Computed values

| Formula | Space group | System | Functional | Volume per atom [A^3/atom] | measured |
|---|---|---|---|---|---|
| In2Ga2B4AsP7 | P1 | ordered P1 structure with 32% unlike-atom pairs | PBEsol | 16.7 | - |
| Cd4Hg2SeSTe4 | C222 | - | HSE06 | 32.5 | - |
| NiCu5Al4 | P3m1 | - | r2SCAN | 13.0 | - |
| Fe2TeSeS2 | Pm | under 4 GPa | r2SCAN | 15.9 | - |
| InGaMgO4 | R3m | - | PBEsol+D3 | 11.8 | - |
| ZrRh6Al | P4/mmm | - | r2SCAN | 14.5 | - |
| RbKCdO2 | I4mm | -1.5% biaxial strain in the (001) plane | r2SCAN | 22.5 | - |
| V2RhPt | Cmmm | - | TM | 13.7 | - |
| Rb2K2AgAuP2 | Pm | - | HSE06 | 30.2 | - |
| ZnTe (zinc telluride) | P6422 | -2.4% isotropic strain within the (11-20) plane | WC | 25.1 | unstrained ZnTe (F-43m): volume = 28.08 Å³/atom (diffraction) |
| TiNi3SiGe | P-6m2 | - | vdW-DF2 | 13.8 | - |
| Ni4Al5 | P-1 | - | HSE06 | 12.4 | - |